First-principles data

1. RhGaO₃ (P6₃/mmc, no. 194), temperature: 300, grain: 20: Boltzmann equation in r2SCAN mean lattice thermal conductivity at 300 K by the Boltzmann equation in r2SCAN 65.11 W/(m K), lattice thermal conductivity in r2SCAN at 300 K in grains of 20 nm 13.7 W/(m K)
2. ordered In₀.₅Ga₀.₅S (P2₁/m, no. 11): GLLB-SC calculated band gap in GLLB-SC 2.14 eV
3. In₅CoY (P4/mmm, no. 123): r2SCAN meta-GGA resistivity at 300 K of a square wire 8 nm wide in r2SCAN 27.0 μΩ cm
4. KGeAs (P6₃mc, no. 186): r2SCAN meta-GGA volume 27 Å³ per atom
5. Li2AgB2 (R-3m): isotropic Eliashberg theory in PBEsol superconducting temperature by isotropic Eliashberg theory 0.7 K
6. glaserite-type K3Na(SeO4)2 (P-3m1): r2SCAN+rVV10 energy of formation -1.6 eV per atom
7. NiSeS (Pmn21): r2SCAN meta-GGA net moment 0.0 μB per atom
8. Zr6RuTe2 (P-62m): r2SCAN+rVV10, for the best-conducting or the mean polarisation (remark: above a zero of ε1 at 1.98 eV that is too damped to count) energy of the lowest plasmon for the best-conducting or the mean polarisation 18.08 eV
9. SnFeSe₂ (Pmmn, no. 59): r2SCAN meta-GGA calculated band gap 0.1 eV
10. In₃Pd₂ (P3̄m1, no. 164), wavelength: 633, thickness: 10: PBEsol, from the optical spectrum plasma energy of the free electrons 5.68 eV
11. NbTiLiN₃ (Imm2, no. 44): r2SCAN with the coupling to phonons Sommerfeld coefficient γ in r2SCAN 5.66 mJ/(mol K²)
12. SnNaAs (P6₃mc, no. 186): G₀W₀@r2SCAN least direct gap by G0W0 from r2SCAN 1.24 eV, excess of the least direct gap over the band gap by G0W0 from r2SCAN 0.24 eV [observed: smallest direct gap = 0.76 eV (powder, diffuse reflectance)]